DFT (r2SCAN) run on Rh finished: atomic volume = 13.7 A^3/atom; vs experiment: volume = 13.75 Å³/atom (diffraction)
AM05 run on Al1 Cd2 in #139 finished: softest optical mode frequency at q = 0 (negative if unstable) = 102.9 cm^-1
HSE06@PBE run on O6 Sb1 Sr2 Ta1 in #87, constrained to the Ca2SbTaO6 lattice finished: calculated Eg = 2.72 eV
MACE-MPA-0 (machine-learned potential) run on ordered Zr0.6Hf0.4O2 in #12 (remark: without LO-TO splitting) finished: top zone-centre optical mode = 647 cm^-1